cubic PdPtSi in F-43m, -3% axial strain in the [001] direction; r2SCAN; cell volume per atom 15.3 Å³ per atom
monoclinic ordered Cs0.25K0.75HgSb in P2/m, +4.5% axial strain in the [100] direction; PET-OMat-S (machine-learned potential); cell volume per atom 38.9 Å³ per atom
rhombohedral PdCoSi4 in R-3m, -3% axial strain in the [0001] direction; PBEsol; cell volume per atom 13.9 Å³ per atom
elpasolite YLiCs2Cl6, at 1.5 GPa; PBE; cell volume per atom 28.1 Å³ per atom; vs experiment: YLiCs2Cl6 (Fm-3m) at ambient pressure: volume = 28.82 Å³/atom (diffraction)
CrTiN2 in P4/mmm, -2% uniaxial strain along [001]; PET-OMat-S (machine-learned potential); cell volume per atom 9.1 Å³ per atom
RbAsTe2 in P4/mbm; r2SCAN; cell volume per atom 35.9 Å³ per atom
wurtzite InAs in P63mc; GFN1-xTB (tight binding); cell volume per atom 28.1 Å³ per atom; vs experiment: InAs (F-43m): volume = 27.79 Å³/atom (diffraction)
orthorhombic ordered Mg0.5Zn0.5O in Pmc21; PBEsol; cell volume per atom 11.9 Å³ per atom
PbAl2TiO6 in P4/mmm, at 10 GPa; PBE; cell volume per atom 9.8 Å³ per atom
orthorhombic Ni2PtFe in Pmmm, (001)-plane biaxial strain: -0.8%; PBEsol; cell volume per atom 11.8 Å³ per atom
orthorhombic PbAu2CO in Amm2; MACE-MPA-0 (machine-learned potential) (remark: doubtful: it relaxed to a cell whose proportions differ from the given one's by over 8%); cell volume per atom 18.8 Å³ per atom
spinel MnO2, (001)-plane biaxial strain: -1.5%; CHGNet 0.3.0+D3(BJ) (machine-learned potential); cell volume per atom 11.3 Å³ per atom; vs experiment: unstrained MnO2 (P42/mnm): volume = 9.25 Å³/atom (diffraction)
Na3OCl in Pm-3m, +2% biaxial strain in the (001) plane; PBE; cell volume per atom 19.6 Å³ per atom; vs experiment: unstrained Na3OCl (Pm-3m): volume = 18.18 Å³/atom (diffraction)
monoclinic V2CuCdO7 in C2; LDA; cell volume per atom 12.0 Å³ per atom
HfWO4 in Cmmm, -0.5% biaxial strain in the (001) plane; PBE; cell volume per atom 12.2 Å³ per atom
Hf2MnCo in P4/mmm, P4/mmm order with 67% unlike pairs; SevenNet-l3i5 (machine-learned potential); cell volume per atom 15.8 Å³ per atom